RbYS2 (P6_3/mmc), +1.5% (10-10) biaxial strain by GGA-PBEsol => volume per atom 27 Å3/atom; vs experiment: unstrained RbYS2 (R-3m): volume = 26.95 Å³/atom (302 K, diffraction)
HfNb2O7 (Pa-3) by PET-OMAD-S+D3(BJ) (machine-learned potential) => longitudinal wave velocity of the polycrystalline aggregate 4.291 km/s, polycrystalline transverse sound velocity 2.351 km/s, θD from the mean sound velocity 292.6 K
HfTaZrSi6 (P2) by PET-OMAD-S (machine-learned potential) => ΔEf -0.6 eV atom⁻¹
tantalum digermanide (P6_222), at 10 GPa by rVV10 => volume per atom 16 Å3/atom; vs experiment: TaGe2 (P6222) at ambient pressure: volume = 15.79 Å³/atom (diffraction)
LuRhAu2 (P4/mmm), on the lattice of ScRhAu2 by HISS => calculated band gap Eg 0.0 eV
Mg2Zn3O5 (I4/mmm), +3% biaxial (001) strain at constant perpendicular cell length by HSE06+BSE => index of refraction at 589 nm (excitons included) 2.075
LiCu3TiSe4 (P-43m) by r2SCAN+SOC => volume per atom 21 Å3/atom
Hf2Ti2C (P-3m1) by r²SCAN => mean density of states in a window of roughly ±0.2 eV centred on EF 0.646 states/eV per atom
Rb3CuI2 (Immm), +1.5% biaxial (001) strain at constant perpendicular cell length by r²SCAN => strain energy 1.513 meV atom⁻¹, average in-plane stress (tensile positive) 0.316 GPa
CaLa2Ga3 (P4/mmm), -1.2% uniaxial strain along [001] by GGA-PBEsol => mean density of states in a window of roughly ±0.2 eV centred on EF 0.810 states/eV per atom, strain energy 0.258 meV atom⁻¹, applied uniaxial stress (σ > 0 for tension) -0.342 GPa
ThCr2Si2-type SrCo2Si2 (I4/mmm) by HSE (remark: doubtful: it includes the strain energy of another functional's geometry) => ΔEf -0.3 eV atom⁻¹
double perovskite MgLa2GeO6, at 5 GPa by evGW0@r2SCAN => calculated band gap Eg 7.6 eV
K2CuAuO4 (Amm2) by HSE => density 4.453 g cm⁻³, mean NN distance 2.058 Å, length of lattice vector c 11.79 Å, average distance from the K site to the atoms in its nearest-neighbour shell 2.916 Å
Ca4Pt2FeNiN2 (I4/mmm), -0.8% (001) biaxial strain by r²SCAN => mean density of states in a window of roughly ±0.2 eV centred on EF 0.328 states/eV per atom, spin polarisation of the electronic states near the Fermi level 35.31 %, max. atomic spin moment ms 2.373 Bohr magnetons, strain energy 19.96 meV atom⁻¹, average in-plane stress (tensile positive) -1.227 GPa
ZrVCr4 (F-43m) by MACE-MPA-0 (machine-learned potential) => polycrystalline transverse sound velocity 2.335 km/s, θD from the mean sound velocity 326.4 K
Ga3N2P (P31m) by PET-OMat-S (machine-learned potential) => ΔEf -0.3 eV atom⁻¹
Ti2MoSi6 (C222) by mBEEF => mean density of states in a window of roughly ±0.2 eV centred on EF 0.272 states/eV per atom
Ca2AuBi (Immm) by LDA (VWN) => calculated band gap Eg 0.0 eV
Cs2BaCaZnSe4 (Cm), +1% (010) biaxial strain by GGA-PBEsol (remark: without LO-TO splitting) => maximum zone-center phonon frequency (no LO-TO splitting) 257 cm⁻¹
Al3P2As (I-4m2), +1% biaxial strain in the (110) plane by DFT-LDA => volume per atom 21 Å3/atom
H5NBr2 (Imm2), with the lattice vectors of H5NCl2 by PET-MAD-S 1.6+D3(BJ) (machine-learned potential) => lowest optical phonon frequency at Γ (imaginary shown as negative) 65.36 cm⁻¹
K2YBiS4 (P2/m), +2.25% uniaxial strain along [100] by HSE => volume per atom 27 Å3/atom
InAlGa2PSb3 (Cm) by GGA-PBEsol => longitudinal wave velocity of the polycrystalline aggregate 4.316 km/s, polycrystalline transverse sound velocity 2.417 km/s, θD from the mean sound velocity 264.5 K, mean density of states in a window of roughly ±0.4 eV centred on EF 0.063 states/eV per atom
TaMoAsP (Imm2) by GGA-PBEsol => ΔEf -0.7 eV atom⁻¹
HgZnTe2 (I-42d) by r²SCAN => lowest optical phonon frequency at Γ (imaginary shown as negative) 26.87 cm⁻¹
CaLa2Au (R-3m) by MS-PBEl => volume per atom 38 Å3/atom
β-Y2Si2O7 (C2/m), +2% biaxial strain in the (001) plane, other dimensions held by GGA-PBEsol => total (electronic + ionic) dielectric constant 10
Ta4CoCuAl4 (Amm2) by PBEsol+DMFT => largest paramagnetic-state d-shell local moment at long times 0.501 Bohr magnetons, instantaneous d-shell moment (maximum over sites) 1.454 Bohr magnetons, QP mass enhancement 1.347
Ti5TaAu2 (P-4m2) by GGA-PBEsol => lowest optical phonon frequency at Γ (imaginary shown as negative) 101.0 cm⁻¹, phonon-limited in-plane resistivity ρab at 300 K 24.39 μΩ cm, phonon-limited resistivity along the c axis at 300 K 38.16 μΩ cm, e-ph coupling constant 0.266, 300 K electron mean free path 5.628 nm
silver(II) sulphate (P-1), -1.5% (010) biaxial strain by r²SCAN => lowest optical phonon frequency at Γ (imaginary shown as negative) 67.69 cm⁻¹
aluminum orthotantalate (P2/c) by MS0 => volume per atom 10 Å3/atom; vs experiment: AlTaO4 (C2/m): volume = 11.73 Å³/atom (diffraction)
Ag2TlPO4 (I-42m), with the lattice vectors of Na2TlPO4 by GGA-PBEsol (remark: without LO-TO splitting) => maximum zone-center phonon frequency (no LO-TO splitting) 944 cm⁻¹